DFT results

PBE gives Rb₂CuCl₄ (rubidium tetrachlorocuprate(II)) (Cmce) a calculated bandgap energy of 0.4 eV.
HSE06 gives CsRbCuP (Ama2) a calculated bandgap energy of 1.9 eV.
When Li2ZrO3 (C2/c) is measured, the smallest direct gap is 5.5 eV (powder, UV-vis diffuse reflectance). GW (G0W0 from r2SCAN) predicts that monoclinic lithium metazirconate (C2/c) has a calculated bandgap energy of 6.3 eV.
r2SCAN predicts that Fe₂NiPd (I4/mmm) has a calculated bandgap energy of 0.0 eV.
GW (G0W0 from r2SCAN) predicts that ZrBrCl (P21/m) (start: r²SCAN) has a calculated bandgap energy of 0.9 eV.
r2SCAN+rVV10 predicts that TlLaO₂ (P-3m1) has a calculated bandgap energy of 2.3 eV.
HSE06+D3 gives Cu₃Be₂I₇ (C2) (NSP calculation) a calculated bandgap energy of 3.7 eV.
r2SCAN predicts that Co₉Pt (Amm2) has a calculated bandgap energy of 0.0 eV.
HSE06 predicts that RbTaF6 (Fm-3m) has a calculated bandgap energy of 8.9 eV.
r2SCAN+U+rVV10 gives K3CoO3I (P63/m) a calculated bandgap energy of 1.6 eV.
PBE gives Pb5O2F6 (P1) a calculated bandgap energy of 3.3 eV.
PBEsol predicts that K₂As₄O₇ (C2) has a calculated bandgap energy of 3.4 eV.